{"formula": "tetragonal strontium titanium trioxide", "sg": "I4/mcm", "xc": "DFT-r2SCAN", "Δa/a0 in percent at a ΔV/V0 of 1%": 0.35, "percent change in lattice parameter c per 1% change in volume": 0.30}
{"formula": "MgHg3Se4", "sg": "I-42m", "case": "holes", "xc": "HSE06 with spin–orbit coupling", "S (300 K, doping 1e+18 cm⁻³) [uV/K]": 504, "S (300 K, doping 1e+19 cm⁻³) [uV/K]": 309, "S (300 K, doping 1e+20 cm⁻³) [uV/K]": 136, "S (300 K, doping 1e+21 cm⁻³) [uV/K]": 47}
{"formula": "monoclinic samarium oxymolybdate", "sg": "C2/c", "xc": "DFT-r2SCAN", "remark": "without LO-TO splitting", "ω_max(Γ) [cm-1]": 866}
{"formula": "β-HgS", "sg": "F-43m", "case": "electrons", "xc": "HSE06 with spin–orbit coupling", "S (600 K, doping 1e+18 cm⁻³) [uV/K]": -206, "S (600 K, doping 1e+19 cm⁻³) [uV/K]": -88}
{"formula": "cubic ordered ZnSe0.875S0.125", "sg": "F-43m", "case": "electron carriers", "xc": "PBEsol on HSE06 bands", "μ_drift (300 K) [cm²/(V s)]": 680, "weighted mobility μw at 300 K [cm²/(V s)]": 37, "D(300 K) [cm²/s]": 18, "momentum relaxation time at 300 K [fs]": 59, "percent of resistivity from LA and TA phonons (rounded to the nearest 5%)": 0.00, "transport effective mass at 300 K [m_0]": 0.15}
{"formula": "orthorhombic Rb2CuCl3", "sg": "Pnma", "case": "electron carriers", "xc": "HSE06 with spin–orbit coupling", "maximum S²σ/τ at 300 K [×10¹⁰ W/(m K² s)]": 2.6, "maximum S²σ/τ at 600 K [×10¹⁰ W/(m K² s)]": 8.2, "maximum S²σ/τ at 900 K [×10¹⁰ W/(m K² s)]": 14}
{"formula": "orthorhombic NdPS", "sg": "Pnma", "case": "at 600 K", "xc": "DFT-r2SCAN", "frequency ω at which the normalized cumulative κL reaches 50% [cm-1]": 63, "frequency ω at which the normalized cumulative κL reaches 90% [cm-1]": 142}
{"formula": "kesterite Ag2ZnSnTe4", "xc": "r2SCAN+rVV10 and r2SCAN", "electron Fröhlich parameter αe": 0.092, "e⁻ polaron binding energy [meV]": 1.8, "electron polaron mass [m_0]": 0.064, "Fröhlich electron-phonon coupling parameter for holes": 0.179, "polaron binding energy for holes [meV]": 3.6, "⟨ħω_LO⟩ [meV]": 20}
{"formula": "B1 zinc monoselenide", "measured": "ZnSe (zincblende, F-43m): highest zone-centre phonon = 207 cm⁻¹ (Raman scattering)", "xc": "DFT-r2SCAN", "remark": "has imaginary modes; without LO-TO splitting", "ω_max(Γ) [cm-1]": 53}
{"formula": "CuInGeSe4", "sg": "I-4", "xc": "r2SCAN+rVV10 and r2SCAN", "⟨ħω_LO⟩ [meV]": 23}
{"formula": "orthorhombic ordered Mg0.5Cd0.5Te", "sg": "Pmn21", "xc": "r2SCAN+rVV10 and r2SCAN", "electron Fröhlich parameter αe": 0.476, "e⁻ polaron binding energy [meV]": 12, "electron polaron mass [m_0]": 0.18, "Fröhlich electron-phonon coupling parameter for holes": 0.963, "polaron binding energy for holes [meV]": 25, "⟨ħω_LO⟩ [meV]": 25}
{"formula": "CuC4N2H4Cl2", "sg": "C2/m", "xc": "r2SCAN+rVV10", "1D u_rms(Cu) at 0 K [Å]": 0.050, "1D u_rms(C) at 0 K [Å]": 0.065, "1D u_rms(N) at 0 K [Å]": 0.060, "1D u_rms(H) at 0 K [Å]": 0.137, "1D u_rms(Cl) at 0 K [Å]": 0.061}
{"formula": "tetragonal ordered Cd0.5Zn0.5Te", "sg": "I-42d", "case": "electron carriers", "xc": "r2SCAN with spin–orbit coupling", "S (300 K, doping 1e+18 cm⁻³) [uV/K]": -206, "S (300 K, doping 1e+19 cm⁻³) [uV/K]": -68}
{"formula": "α-caesium antimony chloride", "sg": "P-3m1", "xc": "r2SCAN+rVV10 and r2SCAN", "electron Fröhlich parameter αe": 3.99, "e⁻ polaron binding energy [meV]": 99, "electron polaron mass [m_0]": 2.0, "Fröhlich electron-phonon coupling parameter for holes": 4.71, "polaron binding energy for holes [meV]": 119, "⟨ħω_LO⟩ [meV]": 24}
{"formula": "monoclinic CaY2Te4", "sg": "P2/m", "xc": "r2SCAN+rVV10 and r2SCAN", "strongest IR peak position [cm-1]": 172, "intensity of the strongest infrared line [km/mol]": 434, "ΣI_IR [km/mol]": 2062, "maximum polar-mode LO frequency ωLO [cm-1]": 220}
{"formula": "triclinic ordered Sr0.5Ca0.5AlSiN3", "sg": "P1", "xc": "DFT-r2SCAN", "refractive index with the optical electric field at polar angle 30° from the z-axis and azimuthal angle 80° from the x-axis": 2.088, "refractive index with the optical electric field at polar angle 85° from the z-axis and azimuthal angle 180° from the x-axis": 2.114, "refractive index with the optical electric field at polar angle 60° from the z-axis and azimuthal angle −87° from the x-axis": 2.148}